tin disulfide in Fd-3m, ε_[111] = +1.6%, uniaxial by PBEsol => calculated E<sub>g</sub> (direct) 1.128 eV [observed: unstrained SnS2 (CdI2 type, P-3m1): smallest direct gap = 2.88 eV (single crystal, forbidden direct transitions, optical absorption)]
ordered Sn<sub>0.25</sub>Si<sub>0.75</sub>C in P-43m by PBE => m<sub>h</sub>* (harmonic average over directions) 0.609 m₀
Cs<sub>4</sub>CdNi<sub>3</sub>F<sub>12</sub> in R-3m by r2SCAN => lattice parameter along the a axis 6.204 Å, lattice parameter c 29.96 Å, mass per unit volume 5.228 g/cc, average nearest-neighbor distance ⟨d<sub>NN</sub>⟩ 2.235 Å [observed: a = 6.21, c = 30 Å (diffraction)]
LaTiNO2 in Pmma by PBE => calculated band-gap energy 0.76 eV